Simulation summary

* orthorhombic HfPd₆Ge in #65: r2SCAN meta-GGA volume 15.4 A^3/atom
* monoclinic PaUO₅ in #15: r2SCAN meta-GGA volume 16.2 A^3/atom
* orthorhombic La₃MnSi₂ in #62: r2SCAN meta-GGA volume 27.1 A^3/atom
* tetragonal Y₄Ni₃Ru in #123: r2SCAN meta-GGA volume 19.2 A^3/atom
* VSbSe4 in C2/m: r2SCAN+rVV10 volume 24.4 A^3/atom
* CsK2MgBr5 in Immm: r2SCAN+rVV10 volume 34.2 A^3/atom
* tetragonal InSn₃Se₄ in #123: r2SCAN+rVV10 volume 26.3 A^3/atom
* tetragonal FePd₆Pt in #123: r2SCAN meta-GGA volume 14.7 A^3/atom
* monoclinic Ca(O₂)₂ in #10: r2SCAN+rVV10 volume 13.3 A^3/atom
* rhombohedral Y₂Ni₁₅Cu₂ in #166: r2SCAN meta-GGA volume 12.3 A^3/atom
* Cu2AlBr6 in C2/m: r2SCAN+U+rVV10 volume 28.3 A^3/atom
* monoclinic Mn₂O₃F in #5: r2SCAN+U volume 10.0 A^3/atom
* orthorhombic BaNiNp₂S₄ in #63: r2SCAN meta-GGA volume 23.3 A^3/atom
* orthorhombic Y₂CuInS₄ in #63: r2SCAN meta-GGA volume 22.8 A^3/atom
* monoclinic Rb₂Y₂PaTe₆ in #12: r2SCAN+rVV10 volume 39.9 A^3/atom
* monoclinic KCoVCl₆ in #5: r2SCAN+U+rVV10 volume 25.7 A^3/atom
* tetragonal Sc₃Cu₂Ga in #123: r2SCAN meta-GGA volume 17.5 A^3/atom
* rhombohedral Li₆NpO₆ in #166: r2SCAN+U volume 11.3 A^3/atom
* monoclinic Ag₂PdO₂ in #12: r2SCAN meta-GGA volume 13.5 A^3/atom [experiment: Ag2PdO2 (Immm): volume 13.56 Å³/atom (diffraction)]
* BaGa2UI8 in P2/m: r2SCAN+U volume 47.1 A^3/atom
* triclinic C₁₈H₁₅NO₄ in #2: r2SCAN+rVV10 volume 8.9 A^3/atom
* rhombohedral CeCr₂VO₆ in #146: r2SCAN+U volume 11.0 A^3/atom
* monoclinic Ca₂Rh₃Si₅ in #15: r2SCAN meta-GGA volume 16.4 A^3/atom
* Ag3Sc3ZrS8 in R-3m: r2SCAN meta-GGA volume 20.6 A^3/atom
* cubic SrCa₁₂Ag₆ in #204: r2SCAN meta-GGA volume 34.1 A^3/atom
* monoclinic Cs₂Tl₂MgBr₆ in #12: r2SCAN+rVV10 volume 37.5 A^3/atom
* monoclinic Ba₃Rh₂In in #14: r2SCAN meta-GGA volume 33.2 A^3/atom
* tetragonal LaPdCuGa₂ in #129: r2SCAN meta-GGA volume 19.1 A^3/atom
* La4Zn3Ga in R-3m: r2SCAN meta-GGA volume 26.6 A^3/atom
* hexagonal CaPt in #194: r2SCAN meta-GGA volume 24.1 A^3/atom
* hexagonal BaPtTe in #187: r2SCAN+rVV10 volume 28.6 A^3/atom
* monoclinic Ba₇Ca₅ in #12: r2SCAN meta-GGA volume 56.7 A^3/atom